TiIr$_{3}$O$_{8}$ (C2/m) by SevenNet-l3i5 (machine-learned potential) -> Hill-averaged shear modulus G$_{H}$ 70.40 GPa, isotropic Young's modulus in the Voigt–Reuss–Hill (VRH) scheme 191.8 GPa
L10 iron platinum, +0.5% biaxial strain parallel to (001) by PET-OMat-S (machine-learned potential) (remark: without LO-TO splitting) -> ω$_{max}$(Γ) 241 cm^-1
LaYRu$_{6}$Sn$_{4}$ (P6/mmm) by PBE -> volume 20.1 Å³ per atom
zinc-blende germanium carbide, -1% biaxial strain parallel to (001) by r2SCAN -> elastic strain energy 3.155 meV/atom, average in-plane normal stress (+ tensile, − compressive) -3.992 GPa
hexagonal vanadium disilicide, -3% [11-20] uniaxial strain by PET-OMat-S (machine-learned potential) -> volume 12.5 Å³ per atom [experimental value: unstrained VSi2 (P6422): volume = 12.82 Å³/atom (diffraction)]
MgZnO$_{2}$ (P4/mmm) by PBEsol -> volume 9.6 Å³ per atom
GaAl$_{2}$P$_{3}$ (Cm) by PBE -> d$_{min}$(Ga–first shell) 2.383 Å, longest Ga–X distance (X = first-shell neighbor) 2.394 Å
Hf$_{3}$S$_{4}$Se$_{2}$ (Cm), +1% biaxial strain parallel to (010) by SevenNet-0+D3(BJ) (machine-learned potential) -> volume 22.5 Å³ per atom
cubic cesium tin trichloride by optB88-vdW -> volume 35.2 Å³ per atom [experimental value: volume = 33.35 Å³/atom (diffraction)]
LaAgO$_{3}$ (Pm-3m) by r2SCAN -> heat of formation -1.76 eV/atom
AlPb$_{2}$BiO$_{6}$ (Fm-3m) by LAK -> calculated lowest direct bandgap 0.290 eV
NaCuClI (P4/mmm) by PBEsol -> calculated bandgap energy 0.00 eV